Simulation summary

Mg3ZnS4 (Cm) was studied in PET-OMAD-S (machine-learned potential), where its formation energy equals -1.26 eV/atom.
Al2LaO12Y5 (Cm, no. 8) was studied in SevenNet-0 (machine-learned potential), where its formation energy equals -3.44 eV/atom.
AgIn2 (I4/mmm, no. 139) was studied in RPBE (remark: doubtful: it includes the strain energy of another functional's geometry), where its formation energy equals 0.04 eV/atom.
Within optB88-vdW, NbSe4W (P-6m2, no. 187) is found to have a formation energy of -0.70 eV/atom.
CHfNZr (Cm, no. 8) was studied in DFT-PBE, where its formation energy equals -1.42 eV/atom.
Experiment gives Cl3Hf (phase not stated) a formation enthalpy of -778 kJ/mol. Within rev-vdW-DF2, Cl3Hf (C2/m, no. 12) is found to have a formation energy of -1.82 eV/atom.
Within DFT-PBE, Re2S3Te5W2 (Pm, no. 6) (remark: doubtful: it includes the strain energy of another functional's geometry) is found to have a formation energy of -0.16 eV/atom.
Within DFT-PBE, O8Ti3V (Immm, no. 71) (remark: doubtful: it includes the strain energy of another functional's geometry) is found to have a formation energy of -2.82 eV/atom.
Within DFT (LDA), CGeSi2 (P-6m2, no. 187) is found to have a formation energy of 1.26 eV/atom.
When CaSi2 (R-3m) is measured, the formation enthalpy is -113 kJ/mol (give or take 0.017, at 298 K, from vapour pressures by Knudsen effusion). EuGe2-type CaSi2 (P-3m1, no. 164) was studied in DFT-PBEsol, where its formation energy equals -0.40 eV/atom.
CoGe4Ni7Si4 (Pm, no. 6) was studied in DFT-PBEsol, where its formation energy equals -0.48 eV/atom.
Sc2CoSiP4 (P-6m2) was studied in DFT-PBEsol, where its formation energy equals -0.22 eV/atom.
HfNiPt2Si4 (Pm, no. 6) was studied in LAK (remark: doubtful: it includes the strain energy of another functional's geometry), where its formation energy equals -0.41 eV/atom.
Within PBE+U, SrFeVF10 (Pc) is found to have a formation energy of -3.01 eV/atom.
Cd3Se2SnTe2 (C2/m, no. 12) was studied in DFT-PBE, where its formation energy equals -0.39 eV/atom.
PbSnHfTiO6 (F-43m) was studied in MACE-MPA-0 (machine-learned potential), where its formation energy equals -2.52 eV/atom.
Al2HfO6Pb (I-42m, no. 121) was studied in DFT-r2SCAN, where its formation energy equals -2.86 eV/atom.
Within DFT-PBE, Al2As3In3Sb2 (R3m, no. 160) is found to have a formation energy of -0.21 eV/atom.
Within DFT-PBEsol, Ge2Sb2SeTe4 (Cm) is found to have a formation energy of -0.08 eV/atom.
HfO4W (P4/mmm, no. 123) was studied in DFT-r2SCAN (remark: doubtful: it includes the strain energy of another functional's geometry), where its formation energy equals -2.67 eV/atom.
Co2Ni (I4/mcm, no. 140) was studied in PET-OMat-S (machine-learned potential), where its formation energy equals 0.23 eV/atom.
Within DFT (LDA), Mg2BiBr (R3m) is found to have a formation energy of -0.57 eV/atom.
MoNbSi4 (Cmme, no. 67) was studied in LAK (remark: doubtful: it includes the strain energy of another functional's geometry), where its formation energy equals -0.35 eV/atom.
Within optB86b-vdW, HgPb2Se3 (P-3m1, no. 164) (remark: doubtful: it includes the strain energy of another functional's geometry) is found to have a formation energy of -0.18 eV/atom.
CN2Ta2W (Pm, no. 6) was studied in DFT-PBE, where its formation energy equals -0.64 eV/atom.
Fe3N (P6322, no. 182) was studied in PET-OMat-S (machine-learned potential), where its formation energy equals -0.09 eV/atom.
Within DFT (LDA), Hf4PtZn (C2/m, no. 12) is found to have a formation energy of -0.49 eV/atom.
Ag3BaGa4 (P4/mmm, no. 123) was studied in DFT-PBE, where its formation energy equals -0.19 eV/atom.
η-Hf3N2 was studied in DFT-PBEsol (remark: doubtful: it includes the strain energy of another functional's geometry), where its formation energy equals -1.79 eV/atom.
Within DFT-PBEsol, HgPb3S5Sn (I4mm, no. 107) is found to have a formation energy of -0.42 eV/atom.
Within DFT-PBE, AlGaIn2Se6 (P-6m2, no. 187) is found to have a formation energy of -0.47 eV/atom.
GeLi4O4 (Cmcm, no. 63) was studied in DFT-PBEsol, where its formation energy equals -2.07 eV/atom.